First-principles data

DFT-HSE06 gives N6Nb4TaZr (space group P-6m2) a density of states N(E) averaged over approximately E_F ± 0.4 eV of 0.173 states/eV per atom.
PET-OMAD-S (machine-learned potential) gives Zr4Al7B (space group P-6m2) a θ_D from elastic constants of 455.3 K.
DFT-PBEsol predicts that NaS (sodium disulfide) (space group P-1) (using the NaSe cell parameters) (remark: without LO-TO splitting) has a highest-frequency Γ mode without LO–TO splitting of 427 cm^-1. Experiment gives unstrained NaS (P63/mmc) a highest zone-centre phonon of 450 cm⁻¹ (powder, Raman).
HSEsol predicts that In3Sc3Se8Zr (space group R-3m) has a calculated bandgap of 0.4 eV.
DFT-PBEsol predicts that ordered AlSiAs0.25P0.75 (space group Cm) (remark: doubtful) has an orientationally averaged electronic relative permittivity ε_r,∞ of 10.43 and a mean long-wavelength refractive index of 3.229.
vdW-DF-C09 predicts that Li2S4SnZn (space group I-42m) has a θ_D from elastic constants of 293.8 K.
DFT-PBEsol gives BaSrCdP2 (space group Cmc21) a frequency of the lowest Γ-point optical mode (negative values denote imaginary frequencies) of 67.34 cm^-1.
SevenNet-0+D3(BJ) (machine-learned potential) predicts that KRbS (space group P4/nmm) has an elastic constant C44 of 8.04 GPa, a Poisson's ratio from the Hill-averaged bulk and shear moduli of 0.281, a longitudinal wave velocity of the polycrystalline aggregate of 3.516 km/s, an aggregate shear-wave velocity V_S of 1.942 km/s and a θ_D from elastic constants of 200.8 K.
rVV10 predicts that Bi2Te3-type indium(III) telluride (space group R-3m) (uniaxial strain ∥ [0001]: +1.2%) has a V/N of 32 Å³ per atom. Measurements on unstrained In2Te3 (F-43m) find a volume of 35.18 Å³/atom (diffraction).
HSEsol gives In2AlN3 (space group P-3m1) (+2.4% biaxial strain in the (0001) plane, other dimensions held) a calculated minimum direct band gap of 1.907 eV.
DFT-PBEsol predicts that chalcopyrite copper gallium diselenide (at 4 GPa) has a V/N of 20 Å³ per atom. When CuGaSe2 (I-42d) at ambient pressure is measured, the volume is 21.76 Å³/atom (293 K, diffraction).
DFT-PBEsol gives Bi2S6SbSc (space group P1) (uniaxial strain ∥ [001]: +1.2%) a V/N of 25 Å³ per atom.
r2SCAN+rVV10 gives Br3Cl3RbScZn (space group P1) a calculated bandgap of 3.6 eV.
DFT-HSE06 gives Ba2MgS4Sr (space group P2/m) (remark: doubtful: it includes the strain energy of another functional's geometry) a formation energy from the elements of -2.0 eV per atom.
DFT-r2SCAN gives HfZr2O6 (space group Cm) (remark: doubtful) a directionally averaged hole effective mass (harmonic mean) of 1.961 m₀.
DFT-r2SCAN predicts that ordered RhAsSe0.25S0.75 (space group R3) has a formation energy from the elements of -0.7 eV per atom.
DFT-r2SCAN predicts that AlNbO4 (aluminum niobate) (space group P2/c) ((100) biaxial strain, ε = -1%) has a total (electronic + ionic) dielectric constant of 21. Experiment gives unstrained AlNbO4 (C2/m) a static permittivity of 12 (ceramic, microwave frequency).
HSE06+BSE gives BaSnF6 (barium hexafluorostannate) (space group R-3m) an electron–hole binding energy of the lowest direct excitonic state of 2.152 eV, a spectral position of the lowest-energy bright exciton of 6.029 eV and a n_BSE(589 nm) of 1.581.
DFT (LDA) gives ordered GaAs0.25P0.25Sb0.5 (space group I-4) (uniaxial strain ∥ [100]: +1.5%) a V/N of 24 Å³ per atom.
r2SCAN+SOC gives CTi2Zr (space group P6_3/mmc) a calculated bandgap of 0.0 eV.
DFT-PBEsol gives Sr2Y (space group R-3m) (using the Sr2Ca cell parameters) a density of states N(E) averaged over approximately E_F ± 0.2 eV of 2.307 states/eV per atom, an average Fermi velocity of 1.430 10⁵ m/s, a direction-averaged Drude plasma frequency of 1.844 eV, a basal-plane Drude plasma energy ħω_p of 1.730 eV, a bare c-axis plasma frequency ω_p,c of 2.053 eV and a (ρλ)_avg over directions of 24.01 10⁻¹⁶ Ω m².
r2SCAN+SOC predicts that AlCaCu2Ga (space group I-4m2) has a V/N of 18 Å³ per atom.
DFT-HSE06 predicts that I4InNaRb2 (space group P2/m) has an I–neighbour distance averaged over the 6 closest atoms of 3.568 Å.
MS0 predicts that RbSeTl (space group R3m) has a CBM effective mass of 0.67 m₀.